Q: What does Boltzmann equation in the hybrid HSE06 give for K3NaCa(CN2)3 (space group #166) (temperature: 300)?
A: The orientation-averaged phonon thermal conductivity at 300 K calculated with the HSE06 hybrid functional is 1.36 W/(m K), the LTC in the most thermally resistive direction at 300 K from the phonon Boltzmann equation at the HSE06 level is 1.28 W/(m K), the ratio of largest to smallest principal lattice thermal conductivity at 300 K from the phonon Boltzmann equation at the HSE06 level is 1.10, the HSE06 mean relative line width of the phonon modes at 300 K from the Peierls-Boltzmann equation is 5.38 % and the relative coherence contribution to the lattice thermal conductivity at 300 K (BTE, HSE06) is 27.93 %.

Task: estimate the r2SCAN meta-GGA result for the (11-23) facet of TiSnO3 (space group #160).
Answer: specific surface energy 0.68 J/m2

Task: estimate the r²SCAN+rVV10 result for the (2 2 1) facet of CsHgBr3 (space group #221) (remark: perhaps lowered by a distortion).
Answer: specific surface energy 0.23 J/m2

Task: estimate the r2SCAN meta-GGA result for Be2GeO4 (space group #122) (temperature: 300).
Answer: c-axis phonon thermal conductivity κph at T = 300 K (Boltzmann transport equation, r²SCAN meta-GGA) 49.78 W/(m K)

Q: What does HSE06 hybrid DFT give for PbNd3Hf3SbO14 (space group #152) (remark: 4f levels left out)?
A: The calculated bandgap is 4.64 eV.

Q: What does r²SCAN+rVV10 give for TiPtSi (space group #216)?
A: The V/N is 16.7 Å³/atom.

Task: estimate the strained cells' levels (r²SCAN, without spin-orbit coupling) result for Hg2AsP3 (space group #7) (temperature: 600, bands: hse06, carriers: holes, doping: 19).
Answer: deformation potential constant for holes 2.1 eV

Q: What does r2SCAN meta-GGA give for A15 Nb3Os (space group Pm-3n)?
A: The Allen-Dynes logarithmic average frequency ωln calculated with the r2SCAN functional is 20.2 meV, the λL (clean limit, r2SCAN) is 50 nm, the r2SCAN superconducting coherence length in the clean limit is 241 nm, the relative spread of the superconducting gap Δk across the Fermi surface in r2SCAN is 31 % and the twice the first moment of the Eliashberg function α²F(ω) is 249 meV².

Q: What does r2SCAN meta-GGA give for MgZnS2 (space group #115)?
A: The V/N is 21.1 Å³/atom.

Task: estimate the HSE06 hybrid DFT result for K2CdGeSe4 (space group #29).
Answer: calculated minimum direct energy gap 2.50 eV

Q: What does r²SCAN+rVV10 give for Zn7CoTe8 (space group #115)?
A: The G-modulus is 25 GPa and the Young modulus is 64 GPa.

Q: What does r2SCAN meta-GGA give for Sc4HfTiN6 (space group C2/m)?
A: The G-modulus is 183 GPa and the Young modulus is 436 GPa.

Q: What does r2SCAN meta-GGA give for LiCaN (space group #33)?
A: The enthalpy of formation is -0.74 eV/atom.
When LiCaN (Pnma) is measured, the formation enthalpy is -217 kJ/mol (powder, high-temperature oxide melt drop solution calorimetry).

Q: What does r2SCAN meta-GGA give for lead(II) selenite (PbSeO3) (space group #76)?
A: The enthalpy of formation is -1.10 eV/atom.
In experiments on PbSeO3 (P21/m), the formation enthalpy is -532.08 kJ/mol, or -1.1029 eV/atom (single crystal, 298 K, solution calorimetry).

Task: estimate the r²SCAN+rVV10 result for MgInAlS4 (space group I-4).
Answer: V/N 23.6 Å³/atom

Q: What does r2SCAN meta-GGA give for rhodium(IV) oxide (RhO2) (space group #136) (remark: the magnetic order is undecided)?
A: The max. atomic moment is 0.33 μB, the magnetization is 0.27 T, the absolute spin polarisation at the Fermi level is 22 % and the energetic preference for ferromagnetism over the lowest-lying alternative ordering is 1 meV per magnetic atom.

Task: estimate the r²SCAN's bands fitted to HSE06's (with spin-orbit coupling) result for Zn2In3GaO8 (space group #166) (temperature: 300, bands: hse06, carriers: electrons, doping: 19).
Answer: Eg used (HSE06+SOC) 3.13 eV

Q: What does HSE06 hybrid DFT give for Pb2Bi2O7 (space group #46)?
A: The calculated minimum direct energy gap is 1.72 eV.

Task: estimate the r²SCAN+rVV10 result for MgTiCl6 (space group #162).
Answer: crystal density 2.39 g/cc, energy above the convex hull of competing phases 71 meV atom⁻¹ and cohesion energy 3.78 eV/atom

Task: estimate the r2SCAN meta-GGA result for SrRh2P2 (space group #139).
Answer: enthalpy of formation -1.05 eV/atom

Task: estimate the r2SCAN meta-GGA result for Sr4YRh5Al20Si10 (space group P4/m).
Answer: enthalpy of formation -0.58 eV/atom

Task: estimate the r²SCAN+D4 result for SbIF2 (space group Pca21).
Answer: net magnetization 0.00 μ_B/atom

Q: What does r2SCAN meta-GGA give for BiSbTeSe2 (space group #160)?
A: The G-modulus is 14 GPa and the Young modulus is 35 GPa.

Task: estimate the r2SCAN meta-GGA result for LaGaN2 (space group I-42d).
Answer: enthalpy of formation -0.96 eV/atom

Task: estimate the r2SCAN meta-GGA result for Sr2CaHgHf2ZrTiO12 (space group #1).
Answer: calculated minimum direct energy gap 2.89 eV

Q: What does r2SCAN meta-GGA give for TiTa6MnFe8Sb8 (space group F-43m)?
A: The V/N is 17.2 Å³/atom.

Task: estimate the r2SCAN meta-GGA result for calcium metatantalate (CaTa2O6) (space group #60).
Answer: crystal density 7.28 g/cc and cohesion energy 7.16 eV/atom

Q: What does r2SCAN meta-GGA give for Fe2Co7Si3 (space group #71)?
A: The net magnetization is 1.25 μ_B/atom.

Task: estimate the PBEsol, with HSE06's band energies result for WMoSe2S2 (space group P-6m2) (carriers: electrons).
Answer: electron mobility along the highest-mobility axis (full matrix elements) 440 cm2/V·s, electron mobility perpendicular to the c axis in a tetragonal, trigonal or hexagonal crystal 440 cm2/V·s, electron mobility along the c axis of a tetragonal, trigonal or hexagonal crystal 6 cm2/V·s, weighted electron mobility 520 cm2/V·s, electron momentum scattering time 77 fs and thermopower magnitude at an electron density of 10¹⁸ cm⁻³ from the same model 470 μV K⁻¹

Task: estimate the PBE0 result for BiAsO3 (space group #161).
Answer: net magnetization 0.00 μ_B/atom

Q: What does r2SCAN meta-GGA give for Lu2Cu3Zn8Al6 (space group #166)?
A: The G-modulus is 71 GPa and the Young modulus is 175 GPa.

Q: What does r2SCAN meta-GGA give for TiNi2Zn (space group Fm-3m)?
A: The V/N is 12.3 Å³/atom.